Calculated properties

[AM05] GeBiSbS4, 2D sheet (remark: doubtful): electron work function = 5.87 eV
[B3LYP] Cd2Hg2SeTe3 in R3m: computed band gap = 0.44 eV
[PBEsol] In2SeS, sheet (remark: doubtful): E_vac − E_CBM = 4.33 eV
[PBE] Sr2SnTiO6 in Fm-3m (remark: doubtful: it includes the strain energy of another functional's geometry): energy relative to the P4/mmm phase = -8.98 meV per atom
[PET-OMAD-S (machine-learned potential)] Sn2SiGe3N8 in Cm: lowest ω_opt(Γ) (< 0 if imaginary) = 128.3 cm⁻¹
[PBEsol] monoclinic AuCu2SbO4 in #10: DOS within ~0.2 eV of E_F = 0.501 states/eV per atom
[LDA] TaRe in Cmmm: distance from Ta to its farthest first-shell neighbor = 2.748 angstrom
[PBEsol] monoclinic ordered CdS0.25Se0.5Te0.25 in #6: harmonic mean of the directional hole effective masses = 0.161 m₀, Hill shear modulus = 14.89 GPa, polycrystalline Young's modulus (Hill) = 40.68 GPa
[revPBE] trigonal Y2Sc3BN6 in #156: DOS within ~0.4 eV of E_F = 0.031 states/eV per atom
[r2SCAN] Al3GaO6 in R3: computed minimum vertical band gap = 5.715 eV; vs measured: Al3GaO6 (alloy, R-3c): band gap = 7.88 eV (film, XPS energy-loss onset)
[MACE-MPA-0 (machine-learned potential)] hexagonal Au2In in #194: volume = 19.8 Å³/atom
[PBE+D3(BJ)] monoclinic NbMoS2Se2 in #6: ΔE_f = -0.91 eV/atom
[PBE] Mg2Pb in Fm-3m, +1.5% biaxial strain in the (001) plane (remark: doubtful: the k-mesh, or the interpolation on it, may be too coarse): DOS within ~0.2 eV of E_F = 0.126 states/eV per atom
[LDA] CuV2S4 in Fd-3m, at 1.5 GPa: DOS within ~0.4 eV of E_F = 0.845 states/eV per atom, DOS spin polarization near E_F = 56.16 %, maximum atom-resolved spin moment = 1.433 μ_B
[PBEsol] LiNbO3-type ZnSnO3 in R3c: harmonic mean of the directional hole effective masses = 2.201 m₀
[PBE] hexagonal ordered W0.5Mo0.5Co3 in #187, under biaxial strain of -0.8% in the (11-20) plane: ε_⊥ (normal to the (11-20) plane) = 0.599 %